Calculated properties

Experiment gives unstrained Y2O3 (Ia-3) a band gap of 5.6 eV (approximate value). GW (G₀W₀@PBE) gives Y2O3 (P-3m1) (on the lattice of La2O3) a computed band-gap energy of 4.44 eV.
HSE06@PBE gives a two-dimensional crystal of CdI2 (cadmium iodide) a computed band-gap energy of 3.37 eV.
Experimentally, TeZn (F-43m) has a band gap of 2.2 eV (approximate). HSE06@PBE predicts that sphalerite TeZn has a computed band-gap energy of 1.90 eV.
HSE06@PBE predicts that Ba4Hf3ZrS12 (P-1) (-1% uniaxial strain along [001]) has a computed Eg (direct) of 2.163 eV.
PBEsol+D3(BJ) gives HgZnS2 (mercury zinc sulfide) (No. 164) (remark: doubtful: it relaxed to a cell whose proportions differ from the given one's by over 8%; without LO-TO splitting) a highest optical phonon frequency at Γ of 289 cm⁻¹.
In the lab, O3W (P21/c) shows a bulk modulus of 27 GPa. DFT-PBE predicts that hexagonal O3W (No. 191) has a bulk modulus B0 of 177 GPa.
DFT-PBE gives HfTaAlC (hafnium tantalum aluminum carbide) (No. 164) (remark: doubtful: it includes the strain energy of another functional's geometry) an E_f of -0.64 eV atom⁻¹.
DFT-PBEsol predicts that γ-N5P3 (No. 44) (ε_biax = +1.2% in the (001) plane) has a lowest zone-centre optic mode frequency (negative when imaginary) of 242.3 cm⁻¹, an orientationally averaged electronic relative permittivity εr,∞ of 5.358 and a static refractive index n(0) averaged over directions of 2.315.
In the lab, MgTe (P63mc) shows a band gap of 3.49 eV (β, wurtzite, direct). r2SCAN0 predicts that wurtzite MgTe has a computed band-gap energy of 4.37 eV.
r2SCAN+D3(BJ) predicts that In2Ga2Se3Te (R3m) has a harmonic average of the effective mass of holes over crystal directions of 0.379 m_0.
DFT-PBEsol gives PtPdSe4 (P21/c) (-1% biaxial strain in the (010) plane) a longest center-to-vertex distance in the Pd coordination polyhedron of 2.441 Å and a strain along the (010) plane normal of 0.256 %.
DFT-PBEsol gives NbO8ScSi2 (No. 119) ((110) plane strained biaxially by -3.6%, remaining dimensions unchanged) a harmonic average of the effective mass of holes over crystal directions of 2.192 m_0, an E_strain of 49.26 meV per atom and a mean in-plane stress σ∥ (positive = tensile) of -22.55 GPa.
When CSi (R3m) is measured, the longitudinal speed of sound is 13270 m/s, or 13.27 km/s (21R, 300 K). When CSi (3C, F-43m) is measured, the Debye temperature is 1200 K (300 K). When CSi (alpha, P63mc) is measured, the Knoop hardness is 2480 kgf/mm², or 24.32 GPa (abrasive grade, about 98% CSi). When CSi (phase not stated) is measured, the transverse speed of sound is 7.74 km/s (ceramic, CSi-B grade, density 3.23 g/cm3). When CSi (α, P63mc) is measured, the Poisson's ratio is 0.14. SevenNet-l3i5 (machine-learned potential) predicts that 21R-CSi has an elastic stiffness coefficient c44 of 107.2 GPa, a Hill-averaged Poisson ratio of 0.247, an empirically predicted hardness HV of 18.87 GPa, a longitudinal sound speed in the polycrystalline material of 10.82 km/s, a polycrystalline transverse sound velocity of 6.276 km/s and a θD from elastic constants of 947.1 K.
DFT-PBEsol gives Mg3ZnO4 (magnesium zinc oxide) (No. 65) a bulk modulus B0 of 167 GPa.
DFT-r2SCAN gives Y3Ga2Al3N8 (yttrium gallium aluminum nitride) (No. 6) (constrained to the In3Ga2Al3N8 lattice) a me* of 0.32 m_0.
PBE+U gives CrSbO2F2 (C2/c) an atomic volume of 13.7 Å^3/atom.
DFT-PBE predicts that La2N2S2Zr (No. 187) has a me* of 0.30 m_0.
AM05 gives cubic perovskite AgO3Ta (constrained to the KTaO3 lattice) a computed Eg (direct) of 2.175 eV.
In the lab, unstrained HfS2 (P-3m1) shows a band gap of 2.02 eV (300 K, transmittance and thermoreflectance). TPSS predicts that 1T-HfS2 (P-3m1) (+1.6% biaxial strain in the (0001) plane, other dimensions held) has a computed band-gap energy of 1.04 eV.
Experimentally, unstrained NiFe (P4/mmm) has a volume of 11.49 Å³/atom (diffraction). DFT-PBEsol predicts that L10 NiFe (P4/mmm) (+1% biaxial strain in the (110) plane) has an atomic volume of 10.8 Å^3/atom.
Measurements on unstrained ErSb (Fm-3m) find a = 6.11 Å (powder). DFT-PBE predicts that NaCl-type ErSb (ε_biax = -1% in the (111) plane) has a cell parameter a of 6.231 Å, a density ρ of 7.939 g/cm^3, a mean nearest-neighbor separation of 3.115 Å, a shortest Sb–neighbor distance in the first coordination shell of 3.115 Å, a longest center-to-vertex distance in the Sb coordination polyhedron of 3.115 Å and a strain along the (111) plane normal of 1.319 %.
WC gives InGaTe3 (indium gallium telluride) (No. 12) a density of electronic states g(E) within roughly 0.2 eV on either side of the Fermi level of 0.205 states/eV per atom.
DFT-PBEsol predicts that InGaAlN3 (indium gallium aluminum nitride) (No. 8) (remark: doubtful) has a harmonic average of the effective mass of holes over crystal directions of 0.395 m_0.
In experiments on SeSn (Fm-3m), a = 6.02 Å (cF8). In experiments on SeSn (Pnma), the density is 6.179 g/cm³ (273 K). DFT-PBEsol gives rocksalt SeSn a cell parameter a of 5.951 Å, a density ρ of 6.229 g/cm^3 and a mean nearest-neighbor separation of 2.976 Å.